Computed values

G0W0 from r²SCAN predicts that the tin arsenide Sn$_4$As$_3$ (space group I-43d, no. 220) has a G0W0 electron lifetime at 2 eV of 11.1 fs, a hot-electron inelastic mean free path at 2 eV calculated with G0W0 of 5.6 nm, a hot-electron inelastic mean free path at 5 eV calculated with G0W0 of 1.05 nm, a τ$_h$ at 2 eV (G₀W₀) of 7.9 fs and a hot-hole inelastic mean free path λ$_h$ at 2 eV from one-shot GW of 3.8 nm.

r²SCAN with independent particles and r²SCANh's gap, at long wavelengths predicts that the potassium indium oxide KInO$_2$ (space group R-3m, no. 166) (gap: own, wavelength: 589, thickness: 500) has a long-wavelength refractive index (IPA) of 1.87 and a long-wavelength birefringence in the independent-particle approximation of 0.073.

r²SCAN predicts that Ti$_6$RhGa$_5$ intermetallic (space group Immm, no. 71) has a mass per unit volume of 6.65 g/cm^3, an energy relative to competing phases of 25 meV per atom, an E$_{coh}$ of 4.55 eV atom⁻¹ and a density of states at the Fermi level of 0.63 per eV per atom.

r²SCAN+U predicts that dysprosium orthoferrite (space group Pnma, no. 62) has a V/N of 11 Å³/atom. As measured, it has a volume of 11.31 Å³/atom (293 K, diffraction).

HSE gives RbSm2CuSe4 (space group Cmcm) a formation enthalpy of -1.7 eV atom⁻¹.

G0W0 from r²SCAN, with spin-orbit coupling where it matters, at 300 K gives CaAlTaO5 (space group C2/c) a DOS mass of holes m$_{dh}$ from G0W0 quasiparticle bands of 5.70 m_0.

the Bethe-Salpeter equation (on r²SCAN's bands, from HSE06's gap) gives Bi$_3$SbO$_7$ (space group P-1, no. 2) (gap: HSE06) an optical gap (first bright exciton, based on the HSE06 fundamental gap) of 3.48 eV.

r²SCAN predicts that the (001) surface plane of titanium indium antimonide Ti$_5$InSb$_2$ (space group I4/mcm, no. 140) has a surface energy of 1.5 J m⁻².